When InAlSb2 in R3m is calculated with PBE+D3 (remark: doubtful: it includes the strain energy of another functional's geometry), the enthalpy of formation is -0.14 eV per atom. When LaYScAlO6 in I-4 is calculated with PBEsol, the enthalpy of formation is -3.49 eV per atom. When a 2D sheet of GeBi2Se4 in R3m (1 layer) is calculated with rVV10 (remark: doubtful: it includes the strain energy of another functional's geometry), the enthalpy of formation is -0.25 eV per atom. When TiBiScRuO6 in R3 is calculated with SevenNet-l3i5 (machine-learned potential), the enthalpy of formation is -2.02 eV per atom. When Cd2Hg2SeTe3 in Cm is calculated with r²SCAN, the enthalpy of formation is -0.39 eV per atom. When TiAl2 in Cmmm is calculated with PBEsol, the enthalpy of formation is -0.44 eV per atom. When SbAsI6 in R3 is calculated with PBE+D3(BJ), the enthalpy of formation is -0.59 eV per atom. When Al2In2AsSb3 in Cmm2 is calculated with PBEsol, the enthalpy of formation is -0.12 eV per atom. We ran r²SCAN on HfCoB in P-62m (remark: doubtful: it includes the strain energy of another functional's geometry) and found that its enthalpy of formation is -0.65 eV per atom. We ran LDA on BeHg3Zn2S6 in Cm (remark: doubtful: it includes the strain energy of another functional's geometry) and found that its enthalpy of formation is -0.52 eV per atom. We ran PBE+D3(BJ) on SbGaSe2Te in R3m and found that its enthalpy of formation is -0.30 eV per atom. We ran PBE on a sheet of ScNbS4 in P2/m (1 layer) (remark: doubtful: it includes the strain energy of another functional's geometry) and found that its enthalpy of formation is -1.29 eV per atom. When B-tantala in C2/c is calculated with SevenNet-l3i5 (machine-learned potential), the enthalpy of formation is -2.83 eV per atom. In experiments on Ta2O5 (β), the formation enthalpy is -489 kcal/mol (powder, 298.15 K, combustion bomb calorimetry). When ScGa2Al3N6 in C2/m is calculated with r2SCAN+rVV10, the enthalpy of formation is -1.18 eV per atom. When MgZnSiO4 in C2/m is calculated with MACE-MPA-0 (machine-learned potential), the enthalpy of formation is -2.47 eV per atom. When a 2D sheet of Bi5SbTe8Se is calculated with r²SCAN, the enthalpy of formation is -0.24 eV per atom. When Cd2YBiO4Br2 in Pm is calculated with PBEsol, the enthalpy of formation is -1.69 eV per atom. When orthorhombic palladium monosilicide is calculated with AM05 (remark: doubtful: it includes the strain energy of another functional's geometry), the enthalpy of formation is -0.61 eV per atom. When it is measured, the formation enthalpy is -57.7 kJ/mol (298 K). When In3Al2BP3Sb3 in P31m is calculated with PBE (remark: doubtful: it includes the strain energy of another functional's geometry), the enthalpy of formation is -0.12 eV per atom. When karrooite (magnesium dititanate) is calculated with PBE, the enthalpy of formation is -3.03 eV per atom. As measured, it has a formation enthalpy of -2509 kJ/mol, or -3.251 eV/atom (298 K, NIST-JANAF thermochemical tables). We ran r²SCAN on Ba4SnPbO8 in Cmmm and found that its enthalpy of formation is -2.46 eV per atom. When LaRhGe3 in I4mm is calculated with optB88-vdW (remark: doubtful: it includes the strain energy of another functional's geometry), the enthalpy of formation is -0.70 eV per atom. We ran r²SCAN on PtNiGe2 in Pmc21 (remark: doubtful: it includes the strain energy of another functional's geometry) and found that its enthalpy of formation is -0.37 eV per atom. We ran MACE-MPA-0 (machine-learned potential) on Cd4S3O in Pm-3m and found that its enthalpy of formation is -0.54 eV per atom. When HgZnSe2 in P63mc is calculated with PBEsol, the enthalpy of formation is -0.42 eV per atom. When Hg4ZnSe5 in R3m is calculated with PET-OMat-S (machine-learned potential), the enthalpy of formation is -0.28 eV per atom. We ran PBEsol on YScN2 in P4/mmm and found that its enthalpy of formation is -1.90 eV per atom. When CoNiSi4 in C2/m is calculated with PBEsol, the enthalpy of formation is -0.56 eV per atom. We ran SCAN on TeSe in P4/mmm (remark: doubtful: it includes the strain energy of another functional's geometry) and found that its enthalpy of formation is 0.12 eV per atom. We ran RPBE on rubidium bromide (RbBr) in Pm-3m (remark: doubtful: it includes the strain energy of another functional's geometry) and found that its enthalpy of formation is -1.59 eV per atom. As measured, RbBr (cubic, Fm-3m) has a formation enthalpy of -394.6 kJ/mol (298 K). We ran LDA on Ni2PClBr2 in Pmm2 (remark: doubtful: it includes the strain energy of another functional's geometry) and found that its enthalpy of formation is -0.44 eV per atom. We ran SCAN on Sr2ZrSnO6 in P4/mbm (remark: doubtful: it includes the strain energy of another functional's geometry) and found that its enthalpy of formation is -3.10 eV per atom.